Calculations on Li2AgSbS4 (I-42m) with DFT (PBEsol) yield a volume of 21.7 Å3/atom.
With DFT-LDA, we obtain for gold tribromide (P-1) (at a pressure of 1.5 GPa) a volume of 25.4 Å3/atom. Experiment gives AuBr3 (P21/c) at ambient pressure a volume of 30.66 Å³/atom (diffraction).
Calculations on CsRbCa2Sb2 (P4mm) with PET-MAD-S 1.6 (machine-learned potential) yield a volume of 42.2 Å3/atom.
Calculations on Ag2CdGeSeTe3 (Cm) (uniaxially strained by +2% along [100]) with Hartree-Fock yield a volume of 35.2 Å3/atom.
Calculations on ZrTiTe4 (P2/m) with rVV10 yield a volume of 29.7 Å3/atom.
With DFT (r2SCAN), we obtain for Mg7ZnO8 (R-3m) a volume of 9.3 Å3/atom.
Calculations on gold monobromide (Cmme) with DFT-LDA yield a volume of 25.7 Å3/atom. As measured, AuBr (I41/amd) has a volume of 27.85 Å³/atom (diffraction).
Calculations on CsGeTeS2 (P1) with DFT (PBEsol) yield a volume of 33.5 Å3/atom.
Calculations on MgCd2HgSe4 (I-42m) (+2.4% (001) biaxial strain) with DFT (PBEsol) yield a volume of 28.1 Å3/atom.
With MACE-MPA-0 (machine-learned potential), we obtain for MgCdHgZnSe4 (Pm) a volume of 27.9 Å3/atom.
With DFT (r2SCAN), we obtain for AlScO3 (P21/m) a volume of 10.7 Å3/atom. Measurements on AlScO3 (Pnma) find a volume of 9.30 Å³/atom (diffraction).
With DFT (r2SCAN), we obtain for Cu2GeO3 (Imm2) a volume of 11.8 Å3/atom.
With DFT (PBEsol), we obtain for Ti2Nb2VN5 (P3m1) a volume of 9.8 Å3/atom.
Calculations on Y2NiZnSi2 (Pmm2) with AM05 yield a volume of 18.3 Å3/atom.
With DFT (PBEsol), we obtain for MnRh2Al3 (P4/mmm) a volume of 12.9 Å3/atom.
With hybrid DFT (HSE06), we obtain for InCdVBr6 (P312) a volume of 29.4 Å3/atom.
With DFT (r2SCAN), we obtain for B19 WIr (-2.25% (010) biaxial strain) a volume of 14.4 Å3/atom. Measurements on unstrained WIr (Pmma) find a volume of 14.78 Å³/atom (diffraction).
With PET-MAD-S 1.6 (machine-learned potential), we obtain for Hg2Zn3S2Te3 (Imm2) (uniaxially strained by -1% along [100]) a volume of 27.1 Å3/atom.
With MACE-MPA-0 (machine-learned potential), we obtain for PbGe2STe2 (Cm) a volume of 28.6 Å3/atom.
With DFT (r2SCAN), we obtain for Zn2InN (R-3m) a volume of 15.0 Å3/atom.
Calculations on chalcopyrite magnesium silicon arsenide (I-42d) with DFT-LDA yield a volume of 22.7 Å3/atom.
Calculations on Hf3VC4 (Pm-3m) with DFT (PBEsol) yield a volume of 11.4 Å3/atom.
With r²SCAN-L, we obtain for NiSnF6 (R-3) (uniaxially strained by -2% along [0001]) a volume of 12.8 Å3/atom. Experiment gives unstrained NiSnF6 (R-3) a volume of 13.18 Å³/atom (diffraction).
With MACE-MPA-0+D3(BJ) (machine-learned potential), we obtain for Cd3PBrI2 (Pm) a volume of 34.1 Å3/atom.